compound & symmetry & case & measured & functional & average volume per atom [Å³/atom] \\
\hline
NbSiC2 & No. 156 & - & - & GGA-PBE & 12.3 \\
Hf2NO & No. 166 & - & - & DFT-LDA & 11.2 \\
rock-salt GeS & - & 5 GPa & GeS (Pnma) at ambient pressure: volume = 20.48 Å³/atom (diffraction) & SCAN & 18.3 \\
Hf2MnKF11 & No. 2 & - & - & PBE+U & 15.8 \\
NiPt2Co2Fe5 & No. 123 & - & - & GGA-PBEsol & 11.9 \\
ordered InP0.5Sb0.5 & No. 160 & +1.5% [0001] uniaxial strain & - & GGA-PBEsol & 29.8 \\
GaAl11 & Amm2 & - & - & RPBE & 16.7 \\
PbSn3O4 & No. 8 & - & - & rev-vdW-DF2 & 18.2 \\
Sb2RuAlO6 & No. 12 & - & - & GGA-PBEsol & 11.6 \\
ScSbSe2Te & No. 160 & (0001) plane strained biaxially by -0.8% & - & PBE+D3(BJ) & 26.1 \\
ReTaAs3 & Cm & - & - & GGA-PBEsol & 17.3 \\
4H-SiC & - & (11-20) plane strained biaxially by -1% & unstrained SiC (R3m): volume = 10.33 Å³/atom (diffraction) & GGA-PBEsol & 10.2 \\
VSeTe & P3m1 & - & - & PBE+D3(BJ) & 21.5 \\
ordered In0.5Ga0.5S & No. 160 & (0001) plane strained biaxially by +2% & - & DFT-LDA & 23.2 \\
ordered In0.8Ga0.2As0.2Sb0.8 & No. 166 & - & - & DFT-LDA & 25.1 \\
GaP & R-3m & - & GaP (F-43m): volume = 20.24 Å³/atom (diffraction) & PET-MAD-S 1.6 (machine-learned potential) & 20.3 \\
MnVSi2 & P21 & - & - & GGA-PBEsol & 12.0 \\
graphite (C) & No. 194 & (0001) plane strained biaxially by +0.5% & unstrained C (P63/mmc): volume = 8.82 Å³/atom (diffraction) & GFN1-xTB (tight binding) & 8.6 \\
NiMo & No. 187 & - & - & DFT-LDA & 12.6 \\
Si2GeO6 & No. 5 & - & - & rigid-ion Morse (force field) & 13.7 \\
InGa2PBi2 & No. 119 & - & - & GGA-PBEsol & 29.2 \\
Ti3C2F & No. 115 & - & - & PET-OMat-S (machine-learned potential) & 11.6 \\
ordered Hf1.5Zr0.5CN & No. 6 & +1% [001] uniaxial strain & - & MACE-MPA-0 (machine-learned potential) & 12.2 \\
AlGaMgO4 & No. 74 & - & - & PET-OMAD-S (machine-learned potential) & 10.0 \\
MgCd4Se3Te2 & R3m & - & - & PW91 & 31.8 \\
LaMn2Ge2 & I4/mmm & - & - & SevenNet-0 (machine-learned potential) & 18.3 \\
SnPbAs2 & No. 160 & - & - & PBE+D3(BJ) & 33.8 \\
AlCuRbN2 & No. 115 & (001) plane strained biaxially by +0.5% & - & MACE-MPA-0 (machine-learned potential) & 17.1 \\
NbAlO4 & No. 14 & 9 GPa & - & MACE-MPA-0 (machine-learned potential) & 9.3 \\
Cs2ZnSeSO6 & R3m & - & - & GGA-PBEsol & 16.8 \\
InSb & No. 166 & 2 GPa & InSb (F-43m) at ambient pressure: volume = 33.98 Å³/atom (diffraction) & PBEsol+D3(BJ) & 24.2 \\
Li2PbGeS4 & I-4 & -3% biaxial strain in the (001) plane & - & GGA-PBEsol & 23.2 \\